Pt-Zn-Ga compound Pt3Zn3Ga2 [#6]
functional: PET-OMat-S (machine-learned potential)
remark: without LO-TO splitting
maximum zone-center phonon frequency (no LO-TO splitting): 211 cm^-1

BaCaZr2O6 [Fm-3m]
functional: MACE-MPA-0 (machine-learned potential)
remark: without LO-TO splitting
maximum zone-center phonon frequency (no LO-TO splitting): 797 cm^-1

tin germanide (SnGe) [#186], +1.6% uniaxial strain along [11-20], other dimensions held
functional: PBE
remark: without LO-TO splitting
maximum zone-center phonon frequency (no LO-TO splitting): 218 cm^-1

Pd3AuCu4 [Pmm2]
functional: PET-OMat-S (machine-learned potential)
remark: without LO-TO splitting
maximum zone-center phonon frequency (no LO-TO splitting): 226 cm^-1

hafnium platinum silicide (HfPtSi) [#62], +1.5% biaxial strain in the (001) plane, other dimensions held
functional: PBEsol
remark: without LO-TO splitting
maximum zone-center phonon frequency (no LO-TO splitting): 377 cm^-1

Cd2HgS3 [I-4m2], +1% biaxial strain in the (001) plane
functional: PET-OMat-S+D3(BJ) (machine-learned potential)
remark: without LO-TO splitting
maximum zone-center phonon frequency (no LO-TO splitting): 275 cm^-1

Zr-Ti-Pd-Sn compound ZrTiPd2Sn2 [#115], at 4 GPa
functional: PET-MAD-S 1.6 (machine-learned potential)
remark: without LO-TO splitting
maximum zone-center phonon frequency (no LO-TO splitting): 237 cm^-1

rubidium lead oxide (Rb2PbO3) [#63]
functional: PBEsol
remark: without LO-TO splitting
maximum zone-center phonon frequency (no LO-TO splitting): 600 cm^-1

strontium manganese aluminum oxide (Sr2MnAlO6) [#123]
functional: SevenNet-l3i5 (machine-learned potential)
remark: without LO-TO splitting
maximum zone-center phonon frequency (no LO-TO splitting): 579 cm^-1

Fe2PtPd9 [P4/mmm]
functional: EAM (force field)
remark: without LO-TO splitting
maximum zone-center phonon frequency (no LO-TO splitting): 224 cm^-1

Ga2In4P3Sb3 [#156]
functional: PET-OMAD-S (machine-learned potential)
remark: without LO-TO splitting
maximum zone-center phonon frequency (no LO-TO splitting): 335 cm^-1

cubic antiperovskite Ba3NSb
functional: PBE
remark: without LO-TO splitting
maximum zone-center phonon frequency (no LO-TO splitting): 111 cm^-1

Sb5GaN4As2 [P31m], on the lattice of In5GaN4As2
functional: PBEsol
remark: without LO-TO splitting
maximum zone-center phonon frequency (no LO-TO splitting): 750 cm^-1

titanium zirconium oxide (TiZr2O6) [#71]
functional: MACE-MPA-0 (machine-learned potential)
remark: without LO-TO splitting
maximum zone-center phonon frequency (no LO-TO splitting): 632 cm^-1

As4BaO12Sr [#10]
functional: MACE-MPA-0 (machine-learned potential)
remark: without LO-TO splitting
maximum zone-center phonon frequency (no LO-TO splitting): 713 cm^-1

AlAsGa2N4 [#111]
functional: PBEsol
remark: without LO-TO splitting
maximum zone-center phonon frequency (no LO-TO splitting): 636 cm^-1

CuAu-ordered Ga2AsP [P-4m2]
functional: r2SCAN
remark: without LO-TO splitting
maximum zone-center phonon frequency (no LO-TO splitting): 350 cm^-1

cadmium zinc mercury telluride (CdZnHg2Te4) [#111], +3% uniaxial strain along [001]
functional: LDA
remark: without LO-TO splitting
maximum zone-center phonon frequency (no LO-TO splitting): 174 cm^-1

CuAlTe2 [I-42d]
functional: PBE
remark: without LO-TO splitting
maximum zone-center phonon frequency (no LO-TO splitting): 306 cm^-1

Ga2NP [P3m1]
functional: PET-OMAD-S (machine-learned potential)
remark: without LO-TO splitting
maximum zone-center phonon frequency (no LO-TO splitting): 550 cm^-1

zirconium molybdenum tungsten silicide (Zr2MoWSi8) [#21]
functional: MACE-MPA-0 (machine-learned potential)
remark: without LO-TO splitting
maximum zone-center phonon frequency (no LO-TO splitting): 371 cm^-1

potassium nickel oxide (K2NiO2) [#139]
functional: r2SCAN
remark: without LO-TO splitting
maximum zone-center phonon frequency (no LO-TO splitting): 837 cm^-1

wurtzite AlP [P63mc], -1.2% biaxial strain in the (11-20) plane
functional: r2SCAN
remark: without LO-TO splitting
maximum zone-center phonon frequency (no LO-TO splitting): 447 cm^-1

thallium gallium sulfide (TlGaS2), ultrathin sheet, on the lattice of TlGaSe2
functional: PBEsol
remark: without LO-TO splitting
maximum zone-center phonon frequency (no LO-TO splitting): 281 cm^-1

zinc tin nitride (ZnSnN2) [#156]
functional: LDA
remark: without LO-TO splitting
maximum zone-center phonon frequency (no LO-TO splitting): 631 cm^-1

zirconium titanium oxide (ZrTiO4) [#119], -3% biaxial strain in the (001) plane, other dimensions held
functional: rigid-ion Morse (force field)
remark: without LO-TO splitting
maximum zone-center phonon frequency (no LO-TO splitting): 1094 cm^-1
observed: unstrained ZrTiO4 (alloy, Pbcn): highest zone-centre phonon = 799 cm⁻¹ (Raman spectroscopy)

Li-Ag compound LiAg2 [#227]
functional: PBE
remark: without LO-TO splitting
maximum zone-center phonon frequency (no LO-TO splitting): 240 cm^-1

ruthenium cobalt titanium silicide (RuCo2TiSi8) [#123]
functional: SevenNet-l3i5 (machine-learned potential)
remark: without LO-TO splitting
maximum zone-center phonon frequency (no LO-TO splitting): 437 cm^-1

Al2AsSb [#160], +2.4% biaxial strain in the (10-10) plane, other dimensions held
functional: PBEsol
remark: without LO-TO splitting
maximum zone-center phonon frequency (no LO-TO splitting): 333 cm^-1

cobalt lanthanum boride (Co3LaB) [#221]
functional: LDA
remark: without LO-TO splitting
maximum zone-center phonon frequency (no LO-TO splitting): 608 cm^-1

Cu2O [Pn-3m], +3% uniaxial strain along [111], other dimensions held
functional: PET-MAD-S 1.6 (machine-learned potential)
remark: without LO-TO splitting
maximum zone-center phonon frequency (no LO-TO splitting): 630 cm^-1
observed: unstrained Cu2O (cuprite, Pn-3m): highest zone-centre phonon = 605 cm⁻¹ (single crystal, infrared reflectance with Kramers-Kronig transformation)

SSeW [#160], +0.75% biaxial strain in the (0001) plane
functional: PBE+D3(BJ)
remark: without LO-TO splitting
maximum zone-center phonon frequency (no LO-TO splitting): 414 cm^-1
observed: SSeW (Janus 2H-type monolayer, P3m1): highest zone-centre phonon = 420 cm⁻¹ (monolayer, 298 K, Raman)